Benchmark for C12H14N4O6Zn (P-1)

### Volume
| source | value | notes |
|---|---|---|
| lab | 9.92 Å³/atom | 293 K, diffraction |
| lab | 10.34 Å³/atom | 273 K, diffraction |
| r²SCAN+rVV10 | 9.19 Å³/atom | calculated |
| HSE06+D3(BJ) | 9.652 Å³/atom | calculated |
| PET-OMAD-S+D3(BJ) (machine-learned potential) | 9.214 Å³/atom | calculated |
| rVV10 | 9.418 Å³/atom | calculated |
| r²SCAN+D4 | 9.389 Å³/atom | calculated |
| r²SCAN+D3(BJ) | 9.316 Å³/atom | calculated |